DFT results

Within r2SCAN meta-GGA, Pb2CdMgN4 (I-4, No. 82) is found to have an atomic volume of 16.1 Å^3/atom. Mn2P (P4/nmm, No. 129) (in the Mn2As lattice) was studied in r2SCAN meta-GGA (remark: without LO-TO splitting), where its highest Γ-point phonon frequency equals 263 cm^-1. ordered Ge0.25Si0.75 (P-4m2, No. 115) was studied in DFT (PBEsol) (remark: doubtful: the gap is so narrow that the bands may be inverted), where its hole effective mass mh* harmonically averaged over directions equals 0.186 mₑ. Rb4Li2BiSb (Amm2) (+1.5% uniaxial strain along [001]) was studied in HSE12, where its calculated energy gap equals 1.20 eV. Within DFT (PBEsol), Sr4Ta2O9 (P63/m) (on the lattice of Ca4Ta2O9) is found to have a lowest optical-branch frequency at the BZ center (negative for an imaginary mode) of -38.85 cm^-1. Within DFT (PBEsol), Sn2AuNi (P-3m1, No. 164) is found to have an electronic density of states near the Fermi level (within about 0.4 eV) of 0.449 states/eV per atom, a maximum phonon frequency at Γ (simulation cell) of 229.6 cm^-1 and a mixing enthalpy with respect to P63/mmc AuSn and P63/mmc NiSn of -21.07 meV/atom. Cd2SiO4 (I4/mmm) (on the lattice of Sr2SiO4) was studied in r2SCAN meta-GGA, where its lowest optical-branch frequency at the BZ center (negative for an imaginary mode) equals -45.62 cm^-1, its orientationally averaged electronic relative permittivity εr,∞ equals 4.880 and its polarization-averaged long-wavelength refractive index equals 2.209. TaWRu4Pt2 (C2/m) was studied in DFT (PBEsol), where its ΔHf equals -0.29 eV atom⁻¹. BiAsO4 (I41/a) was studied in r2SCAN0, where its calculated energy gap equals 5.45 eV. NbHf2Ag2PO10 (C2, No. 5) was studied in optB88-vdW (remark: doubtful: it includes the strain energy of another functional's geometry), where its mixing enthalpy with respect to C2/c AgHfPO5 and C2/c AgHfNbO5 equals 10.15 meV/atom. MgCuAl (Imma) was studied in r2SCAN meta-GGA, where its ΔHf equals -0.21 eV atom⁻¹. Within PBEsol+D3(BJ), BiF3 (Cmcm, No. 63) is found to have an atomic volume of 13.2 Å^3/atom. Experiment gives BiF3 (Fm-3m) a volume of 12.09 Å³/atom (295 K, diffraction). AuSrBa2 (P4/mmm, No. 123) was studied in r2SCAN meta-GGA, where its atomic volume equals 45.5 Å^3/atom. Within MS-B86bl, FeIr2Zr (P4/mmm, No. 123) is found to have a magnetic moment per atom of 0.44 Bohr magnetons per atom. Within r2SCAN meta-GGA, NiGe2 (Pnnm, No. 58) (in the PtGe2 lattice) is found to have a room-temperature resistivity of 32.2 μΩ·cm. WLuN3 (Pm, No. 6) was studied in DFT (PBEsol), where its atomic volume equals 14.4 Å^3/atom. Within r2SCAN+rVV10, In2PSb (R3m) is found to have an atomic volume of 29.9 Å^3/atom. Pt2Cs4S2TeSe (Cm, No. 8) was studied in DFT (PBEsol), where its atomic volume equals 31.1 Å^3/atom. Ba2SiS4 (P21/m, No. 11) was studied in r2SCAN meta-GGA, where its me* equals 0.94 mₑ. Within DFT (PBEsol), Zn2SiO4 (Pbam) is found to have a transverse sound velocity vt of the polycrystalline aggregate of 3.510 km s⁻¹ and a Debye temperature ΘD from the average sound velocity of 560.9 K. When Zn2SiO4 (willemite, R-3) is measured, the Debye temperature is 815 K (298 K, calorimetric, effective value from heat capacity at room temperature). Within DFT (PBEsol), Au3In2As5 (R3m, No. 160) is found to have an electronic density of states near the Fermi level (within about 0.2 eV) of 0.559 states/eV per atom. Within r2SCAN+rVV10, H4NI (P4/nmm, No. 129) is found to have a calculated energy gap of 4.18 eV. Within mBJ, Zr3N4 (R-3m, No. 166) ((0001) plane strained biaxially by +1.6%, remaining dimensions unchanged) is found to have a calculated minimum direct band gap of 1.621 eV. Experiment gives unstrained Zr3N4 (cubic (c-Zr3N4), I-43d) a band gap of 1.6 eV. Ga12Mn (Im-3, No. 204) was studied in r2SCAN meta-GGA (remark: doubtful), where its compression modulus equals 57 GPa.